{"compound": "BeHgZnS3", "space_group": "Imm2, No. 44", "system": "ε_biax = +1.5% in the (100) plane", "method": "r2SCAN+D4", "lowest optical phonon at the zone centre (negative if imaginary) [cm⁻¹]": 32.55, "mean electronic relative permittivity": 6.307, "long-wavelength refractive index (mean over directions)": 2.511}
{"compound": "Ca2Co3Cu", "space_group": "R-3m, No. 166", "method": "PBEsol+DMFT", "calculated band gap [eV]": 0.0}
{"compound": "α-Bi2SeO5", "space_group": "Aem2, No. 39", "system": "ε_biax = -0.8% in the (100) plane", "method": "r2SCAN+D3(BJ)", "lattice constant a [Å]": 11.44, "lattice constant b [Å]": 16.14, "lattice constant c [Å]": 5.436, "density [g/cm³]": 7.636, "mean distance to the nearest neighbour [Å]": 1.926, "shortest distance from O to its first shell of neighbours [Å]": 1.696, "experimental value": "Bi2SeO5 (Aem2): a = 11.425, b = 16.244, c = 5.487 Å (293 K, diffraction, on the paper's own axes)"}
{"compound": "Ti6Al2P", "space_group": "P-62m", "method": "PET-OMat-S (machine-learned potential)", "shear modulus (Hill average) [GPa]": 58.49, "Young's modulus (Hill average) [GPa]": 151.0, "elastic constant C11 [GPa]": 205.3, "elastic constant C12 [GPa]": 64.72, "elastic constant C13 [GPa]": 100.9, "elastic constant C33 [GPa]": 142.0}